crystal, space group, system, functional, calculated band-gap energy [eV], lab value
ZrAl2Mn3, P4/mmm, -, hybrid DFT (HSE06), 0.0, -
BaCN₂ (barium cyanamide), "R3̄m, #166", -, hybrid DFT (HSE06), 4.0, -
zincblende zinc selenide, "F4̄3m, #216", +0.75% uniaxial strain along [110], GLLB-SC, 2.2, unstrained ZnSe (F-43m): band gap 2.7 eV (bulk)
Rb₂TlSbO₄, "Imm2, #44", -, DFT-LDA, 2.6, -
CsRb₂InBr₄, "P2/m, #10", -, DD-r2SCANH, 5.4, -
MgY₂O₄, "Fd3̄m, #227", -, DFT (PBEsol), 3.8, -
CdHg₃Te₄, "I4̄2m, #121", +4.5% shear strain between [001] and [110], hybrid DFT (HSE06), 0.2, -
BaBTe₃, "P1, #1", -, r2SCAN0, 2.1, -
PtSe₆Br₂, "P1̄, #2", -, PBE0, 2.6, -
NbRh3, Pm-3m, -, HISS, 0.0, -
TeO2, Fdd2, -, hybrid DFT (HSE06), 4.5, TeO2 (amorphous): optical gap 3.44 eV
Rb₂KTlI₄, "P2/m, #10", -, RS-DDH, 5.3, -
LaTaNi₂Ge₂, "P3̄m1, #164", -, DFT-LDA, 0.0, -
MgAl2SiO6, R-3, -, RS-DDH, 9.2, -
ScSbO₄, "Cmmm, #65", -0.8% uniaxial strain along [010], hybrid DFT (HSE06), 3.4, -
Mg₂BeS₃, "Cc, #9", -, hybrid DFT (HSE06), 4.4, -
MgYAu2, P4/mmm, -, SCAN, 0.0, -
Mo₅Pt, "Cmmm, #65", on the lattice of V5Pt, HISS, 0.0, -
SnCu, "Cmcm, #63", -, HSE12+SOC, 0.0, -
CsSnCl3, I4/mcm, -, PBEsol0, 2.0, "CsSnCl3 (cubic perovskite, Pm-3m): band gap 2.83 eV (powder, 300 K, UV-visible diffuse reflectance)"
RbLaSeTe, "R3m, #160", on the lattice of CsLaSeTe, hybrid DFT (HSE06), 2.5, -
Sc₄Ga₃N₇, "R3m, #160", -, DFT (PBEsol), 0.6, -
ScPd₅As, "P4/mmm, #123", -, HSE12s+SOC, 0.0, -
TiAgAu, "I4mm, #107", on the lattice of TiPtAu, DFT-LDA, 0.0, -